First-principles data

Compound; Symmetry; Case; experimental value; Theory; Remark; Result
Bi₃In₄Pb; I4/mcm, No. 140; -; -; r2SCAN+rVV10; -; "ρ_calc 9.23 g/cm3; signed distance to the hull of all other phases (positive above) 53 meV/atom; atomisation energy per atom 2.64 eV per atom; density of states at the Fermi level 0.41 per eV per atom"
NiAl2; I4/mmm; -; -; r2SCAN meta-GGA; -; magnetic moment 0.00 μB per atom
HfLi₂O₆Te; R3, No. 146; -; -; HSE06 hybrid DFT; -; magnetic moment 0.00 μB per atom
O₈Ta₂Zn₃; C2/c, No. 15; start: r²SCAN; band gap = 4.5 eV (powder, UV-Vis diffuse reflectance); GW (G0W0@r2SCAN); -; computed bandgap 5.82 eV
BaGe2O5; Cmce; Ba vacancy; -; the study of a defect (r2SCAN, against HSE06's band edges, with one trapped carrier's self-interaction removed); -; E_form (mid-gap Fermi level, growth conditions favoring the defect) 2.17 eV
Cu3Au-type Pt₃Sc; -; (2 1 1) face; -; r2SCAN meta-GGA; -; workfunction 4.57 eV
Lu2NiIn2Sn4; Cmmm; (041) surface, no spin; -; GGA-PBEsol; -; workfunction 3.90 eV
La5GaSn2; I4/mcm; -; -; r2SCAN meta-GGA; -; cell volume per atom 32.6 Å3/atom
LiO₁₂P₃Sb₂; P2₁/c, No. 14; -; -; r2SCAN+rVV10; -; cell volume per atom 12.7 Å3/atom
O₇SiV₂; Pa3̄, No. 205; interstitial Br atom (Brᵢ); -; r2SCAN meta-GGA; -; "Br–host binding energy for a single guest atom -2.88 eV; effective volume of one added bromine atom 1.2 Å3; net cell magnetic moment change ΔM for one added Br atom 1 Bohr magnetons"
As₂O₁₁Te₃; P1̄, No. 2; -; -; r2SCAN+rVV10; -; cell volume per atom 14.5 Å3/atom
BPd₃; Pnma, No. 62; (0 0 1) face; -; r2SCAN meta-GGA; -; r2SCAN molecular adsorption energy of H₂S -0.75 eV
KSr2Si4O10F; P21/c; -; -; r2SCAN meta-GGA; -; "ρ_calc 3.21 g/cm3; signed distance to the hull of all other phases (positive above) -8 meV/atom; atomisation energy per atom 6.08 eV per atom"
Li2MgSiSe4; Pmn21; -; -; r2SCAN meta-GGA; -; "shear elastic modulus 16 GPa; Young's modulus 41 GPa"
AlAuY; Pnma, No. 62; -; -; r2SCAN meta-GGA; -; "ρ_calc 8.36 g/cm3; signed distance to the hull of all other phases (positive above) -60 meV/atom; atomisation energy per atom 4.59 eV per atom; density of states at the Fermi level 0.50 per eV per atom"
Al₃O₂Y₆; I4/mmm, No. 139; -; -; r2SCAN+rVV10; -; "shear elastic modulus 31 GPa; Young's modulus 80 GPa"
Ruddlesden-Popper strontium orthotitanate; I4/mmm, No. 139; -; -; a search for surface states (r2SCAN); -; semilocal-DFT surface bandgap 2.36 eV
Te₄Y₃; Pbam, No. 55; -; -; r2SCAN+rVV10; -; ΔE_f -1.66 eV per atom
MnP-type NiSi; Pnma; dilute As solute; -; r2SCAN meta-GGA; -; "arsenic heat of solution 0.43 eV; dissolution energy of arsenic at saturation 0.53 eV; As impurity relaxation volume Ω_rel 3.6 Å3"
ordered Ga₀.₈₇₅Al₀.₁₂₅Sb; F4̄3m, No. 216; substitutional Ge on the Al site (GeAl); -; a hydrogen-like model (on r2SCAN+rVV10's band mass); a hydrogen-like estimate; "E_C − E_D (HSE06) 0.01 eV; deepest defect level from the nearest band edge (HSE06) 0.01 eV"
N₃SnTi₄; P6₃/mmc, No. 194; -; -; r2SCAN meta-GGA; -; magnetic moment 0.00 μB per atom
CuMg₁₇O₂₇Zn₉; Cm, No. 8; -; -; r2SCAN meta-GGA; -; ΔE_f -2.40 eV per atom
CuGe₆₄; R3̄m, No. 166; interstitial O atom (Oᵢ); -; r2SCAN meta-GGA; with the framework broken; O–host binding energy for a single guest atom 1.84 eV
Co₂Er₂U; C2/c, No. 15; -; -; r2SCAN meta-GGA; -; ΔE_f -0.16 eV per atom
B₅Na₃O₈S; P2₁/c, No. 14; -; -; HSE06 hybrid DFT; -; computed bandgap 5.21 eV
Ag₂HgSe₃SiTe; Cm, No. 8; -; -; a fit to the RPA's screening (on r2SCAN's bands); -; screening parameter 1.20 Å⁻¹
Ta2O5; Pmmn; -; "Ta2O5 (Amm2): band gap = 4.0 eV (powder, diffuse reflectance); Ta2O5 (phase not stated): band gap = 3.85 eV (crystalline)"; HSE06 hybrid DFT; -; "computed direct gap E_g^dir 4.40 eV; bandgap calculated with spin–orbit coupling (SOC) 3.76 eV"
Cu₃Gd₃Sb₄; I4̄3d, No. 220; -; -; HSE06 hybrid DFT; -; computed bandgap 0.45 eV
FeIrZr; Imma, No. 74; (0 1 3) face; -; r2SCAN meta-GGA; -; E_surf 2.38 J/m2
Au₂P₂Se₆Tl₂; C2/m, No. 12; -; -; r2SCAN meta-GGA; -; "ρ_calc 6.81 g/cm3; signed distance to the hull of all other phases (positive above) -7 meV/atom; atomisation energy per atom 3.02 eV per atom"
chalcopyrite CuGaS2; I-42d; -; -; r2SCAN meta-GGA; -; ΔE_f -0.71 eV per atom
W3I7; P21/c; -; -; r2SCAN meta-GGA; -; ΔE_f -0.24 eV per atom